Compound; Space group; Theory; Remark; Volume per atom [Å³ per atom]; experimental value
Tl2PbI4; C2/m; PBEsol; -; 42.6; -
Mn₃Fe₃Co₅Si₅; R3m; r2SCAN; -; 10.7; -
CrSeBr; P3m1; rVV10; -; 23.6; -
Cs₆AlSb₃; P2₁/m; HSE06; -; 45.8; volume 44.02 Å³/atom (diffraction)
PtCuAl₄; C2/m; r2SCAN; -; 16.5; -
Sc3AsSe; P21/m; SG4; -; 21.1; -
Ta3Rh; Pm-3n; r2SCAN; -; 17.0; -
Cu₃AgZn₂Si₂Te₈; C2; SevenNet-l3i5 (machine-learned potential); -; 28.0; -
PdPt₅Ge₃; Amm2; PET-OMat-S (machine-learned potential); -; 15.9; -
Rh₄PtGa₅; P4/mmm; r2SCAN; -; 13.8; -
TiTaMo₂; Cmcm; EAM (force field); -; 16.5; -
Zr₄AsS₅; C2/m; SevenNet-0 (machine-learned potential); -; 22.0; -
Ca4Mg4SiGe3; I4mm; PBEsol; -; 23.1; -
Al₂PBi; I4̄2d; rSCAN; -; 25.5; -
Mg2Pt5As2; P4/mmm; LAK; doubtful: it relaxed to a cell whose proportions differ from the given one's by over 8%; 17.5; -
Y₆SiC₂I₆; C2/m; rev-vdW-DF2; -; 28.4; -